{"compound": "ordered Mg0.5Zn0.5Se", "space_group": "P3m1, trigonal", "method": "PBEsol+U", "calculated energy gap [eV]": 1.55}
{"compound": "FeTe", "system": "sheet", "method": "DFT-HSE06", "calculated energy gap [eV]": 0.00}
{"compound": "In4P3Cl3", "space_group": "P-1, triclinic", "system": "(001)-plane biaxial strain: +2%", "method": "PBE+D3(BJ)", "calculated energy gap [eV]": 0.00}
{"compound": "In3AlSb3As", "space_group": "Pm, monoclinic", "method": "PBE+D3(BJ)", "calculated energy gap [eV]": 0.00}
{"compound": "Sr2H2ClBr", "space_group": "P4mm", "system": "at 12 GPa", "method": "GW (G0W0 from LDA)", "calculated energy gap [eV]": 4.96}
{"compound": "TaW3S4Se4", "space_group": "P3m1, trigonal", "method": "DFT-r2SCAN", "calculated energy gap [eV]": 0.00}
{"compound": "Ca3AsSb", "space_group": "Pm-3m, cubic", "system": "uniaxial [110] strain of +2.4%", "method": "GW (G0W0 from PBE)", "calculated energy gap [eV]": 0.85}
{"compound": "ZrNiSi2", "space_group": "Pmn2_1, orthorhombic", "method": "PBE+rVV10L", "calculated energy gap [eV]": 0.00}
{"compound": "NaGaSe2", "system": "isolated sheet, keeping the InGaSe2 lattice", "method": "DFT (LDA)", "calculated energy gap [eV]": 0.00}
{"compound": "PbSb2Te4", "space_group": "I-4m2, tetragonal", "method": "HSEsol", "calculated energy gap [eV]": 0.00}
{"compound": "Li2TaNbO6", "space_group": "R3", "system": "+2.4% uniaxial strain along [11-20], other dimensions held", "method": "DFT-PBEsol", "calculated energy gap [eV]": 3.37}
{"compound": "CdZnS2", "space_group": "P-4m2", "method": "WC", "calculated energy gap [eV]": 1.33}
{"compound": "4H-BaMnO3", "space_group": "P63/mmc", "system": "+3% biaxial strain in the (11-20) plane", "method": "DFT-HSE06", "remark": "not the ground state", "calculated energy gap [eV]": 2.24}
{"compound": "ordered Hf0.25Ti0.75N", "space_group": "Cmmm, orthorhombic", "system": "[100]–[010] shear strain: +1.5%", "method": "DFT-r2SCAN", "calculated energy gap [eV]": 0.00}
{"compound": "ordered WS1.25Se0.75", "space_group": "P3m1, trigonal", "system": "(0001)-plane biaxial strain: -1.5%", "method": "LDA (VWN)", "calculated energy gap [eV]": 0.70}
{"compound": "AlB3N4", "space_group": "Imm2", "system": "at 1.5 GPa", "method": "GFN1-xTB (tight binding)", "calculated energy gap [eV]": 0.53}
{"compound": "Mg3Sb2P4", "space_group": "P-43m", "method": "DFT-PBE", "calculated energy gap [eV]": 0.00}
{"compound": "Pt4SiGe3", "space_group": "Pm", "system": "+3% biaxial strain in the (001) plane", "method": "LAK", "calculated energy gap [eV]": 0.00}
{"compound": "cubic GeTe", "space_group": "Fm-3m", "measured": "GeTe (amorphous): optical gap = 0.7 eV (298 K, Tauc extrapolation, optical absorption)", "method": "DFT-PBEsol", "remark": "doubtful: the gap is so narrow that the bands may be crossed or inverted", "calculated energy gap [eV]": 0.10}
{"compound": "Zr3Mo4CrN8", "space_group": "P3m1", "method": "DFT-PBEsol", "remark": "doubtful", "calculated energy gap [eV]": 0.00}
{"compound": "PtSe", "space_group": "Fm-3m, cubic", "method": "SCAN", "calculated energy gap [eV]": 0.00}
{"compound": "Ti2Te3", "space_group": "P-31c, trigonal", "method": "DFT-PBEsol", "calculated energy gap [eV]": 0.00}
{"compound": "GaB5N5P", "space_group": "P3m1", "method": "DFT-r2SCAN", "calculated energy gap [eV]": 0.00}
{"compound": "PtSn4-type IrSn4", "system": "(001)-plane biaxial strain: -0.75%", "measured": "unstrained IrSn4 (I41/acd): band gap = 0 eV (a metal, no gap)", "method": "DFT-PBEsol", "calculated energy gap [eV]": 0.00}
{"compound": "orthorhombic TlI", "measured": "band gap = 2.79 eV", "method": "DFT-HSE06", "calculated energy gap [eV]": 2.49}
{"compound": "CoNiGeSi", "space_group": "Pmc2_1, orthorhombic", "system": "uniaxial [100] strain of +3%", "method": "DFT (LDA)", "calculated energy gap [eV]": 0.00}
{"compound": "ordered GaSe0.5S0.5", "system": "isolated sheet", "method": "HSE06@PBE", "calculated energy gap [eV]": 3.17}
{"compound": "ordered WSe0.5Te1.5", "system": "isolated sheet", "method": "DFT-PBEsol", "calculated energy gap [eV]": 1.25}
{"compound": "CsMnI3", "space_group": "P6_3/mmc, hexagonal", "system": "(0001)-plane biaxial strain: +3%", "method": "DFT-HSE06", "remark": "doubtful: the k-points may have missed a band edge, or a crossing of bands", "calculated energy gap [eV]": 3.97}
{"compound": "wurtzite GaP", "space_group": "P6_3mc, hexagonal", "measured": "GaP (wurtzite, P63mc): band gap = 2.13 eV (nanostructure, 4 K)", "method": "GW (G0W0 from PBE)", "calculated energy gap [eV]": 2.02}
{"compound": "FeIr6Pd", "space_group": "P4/mmm, tetragonal", "method": "DFT-PBE", "calculated energy gap [eV]": 0.00}
{"compound": "ZnSiN2", "space_group": "P3m1, trigonal", "system": "(0001)-plane biaxial strain: +2.4%", "method": "AM05", "calculated energy gap [eV]": 0.52}